Calculated properties

formula  symmetry  system  lab value  theory  remark  result
AlGa3In3P7  R3m  -  -  hybrid DFT (HSE06)  -  calculated widest gap in the density of states around EF 1.792 eV; calculated energy of the lowest unoccupied state relative to the highest occupied state 1.792 eV
titanium disulfide  I4/m  neutral S-on-Ti antisite defect, 36 atoms/cell  TiS2 (P-3m1): band gap = 0.3 eV (give or take 0.1, an indirect gap, at an unstated temperature, by angle-resolved photoemission, on a nearly stoichiometric sample)  DD-r2SCANH  -  calculated widest gap in the density of states around EF 1.085 eV; calculated energy of the lowest unoccupied state relative to the highest occupied state 1.085 eV
Pb6S2Se3Te  P-3m1  substitutional Sb impurity at the Pb site (site 1 of 3), 1 of 24 replaced  -  hybrid DFT (HSE06)  doubtful: the cells may differ in a second way, such as a distortion that only some of them made, so their differences needn't come from the stated change  calculated widest gap in the density of states around EF 0.860 eV
gallium(II) sulfide  R-3m  -  GaS (3-layer polytype, R-3m): band gap = 2.55 eV (film, room-temperature photoluminescence)  HSE06+D3(BJ)  -  calculated widest gap in the density of states around EF 2.447 eV; calculated energy of the lowest unoccupied state relative to the highest occupied state 2.447 eV
ordered Hg0.5Zn0.5Te  Pna21  neutral Te vacancy (site 1 of 2), 32 atoms/cell  -  r2SCAN+rVV10  -  calculated widest gap in the density of states around EF 1.001 eV; calculated energy of the lowest unoccupied state relative to the highest occupied state 1.001 eV
ordered PbS0.5Se0.25Te0.25  P-1  neutral Pb vacancy (next to 3 S and 3 Se), 32 atoms/cell  -  hybrid DFT (HSE06)  -  calculated widest gap in the density of states around EF 1.126 eV; calculated energy of the lowest unoccupied state relative to the highest occupied state 0.000 eV
YBa2B2O6Cl  P21/m  neutral B vacancy (site 1 of 2), 48 atoms/cell  -  RS-DDH  doubtful  calculated widest gap in the density of states around EF 3.185 eV
silicon diselenide  P21/c  substitutional Re impurity at the Si site (site 2 of 2), 1 of 8 replaced  undoped SiSe2 (phase not stated): band gap = 2.4 eV  rVV10  doubtful  calculated widest gap in the density of states around EF 0.260 eV
aluminum antimonide  -  substitutional Ru impurity at the Al site, 1 of 16 replaced  undoped AlSb (zincblende, F-43m): band gap = 1.6 eV (0 K)  DFT (r2SCAN)  -  calculated widest gap in the density of states around EF 0.427 eV; calculated energy of the lowest unoccupied state relative to the highest occupied state 0.000 eV
ZrSe2I2  -  Te substituting for Se (site 1 of 2) in a sheet, 1 in 12  -  hybrid DFT (HSE06)  -  calculated widest gap in the density of states around EF 2.119 eV; calculated energy of the lowest unoccupied state relative to the highest occupied state 2.119 eV
ordered Hf0.75Ti0.25S2  P2  -  -  HISS  -  calculated widest gap in the density of states around EF 1.705 eV; calculated energy of the lowest unoccupied state relative to the highest occupied state 1.705 eV
ordered Cd0.5Zn0.5S  Cm  neutral S vacancy (site 2 of 4), 32 atoms/cell  -  HISS  -  calculated widest gap in the density of states around EF 3.101 eV; calculated energy of the lowest unoccupied state relative to the highest occupied state 3.101 eV